Simulation summary

Compound	Space group	System	expt.	Theory	Remark	Result
hexagonal Mo2N4TiV	P-6m2, hexagonal	+1.5% shear deformation between [11-20] and [0001]	-	PET-MAD-S 1.6 (machine-learned potential)	-	total energy per atom referenced to zero strain 1.204 meV per atom; shear stress 2.686 GPa
trigonal Ge2S5SbV	P3m1, trigonal	-	-	r2SCAN	-	magnetization M 0.22 μB per atom
Sr2HfFeO6	P4/mmm	-	-	PBEsol	-	ΔHf -2.76 eV per atom
ZrMo3Te8	Pm	at 2 GPa	-	rVV10	-	cell volume per atom 26.1 Å3/atom
hexagonal Co2Si (dicobalt silicide)	P63/mmc, hexagonal	6 GPa	-	PBEsol	-	near-Fermi-level density of states (DOS, window half-width ≈ 0.2 eV) 0.855 states/eV per atom
Co2GeSi	P21	+1.2% uniaxial strain along [001]	-	PBEsol	without LO-TO splitting	top zone-centre optical mode 418 cm⁻¹
NiO	Fm-3m	at 20 GPa	NiO (Fm-3m) at ambient pressure: density 6.81 g/cm³; NiO (rock-salt, Fm-3m) at ambient pressure: a = 4.177 Å	PBE	doubtful	cell length a 4.051 Å; calculated density 7.462 g/cm³; avg. NN distance rNN 2.026 Å; d_min(O–first shell) 2.026 Å; distance from oxygen to the furthest atom in its first coordination sphere 2.026 Å; change in cell volume -7.695 %
trigonal BiLaO6Sc2	P-3m1, trigonal	-	-	PBEsol0	-	computed Eg (direct) 4.081 eV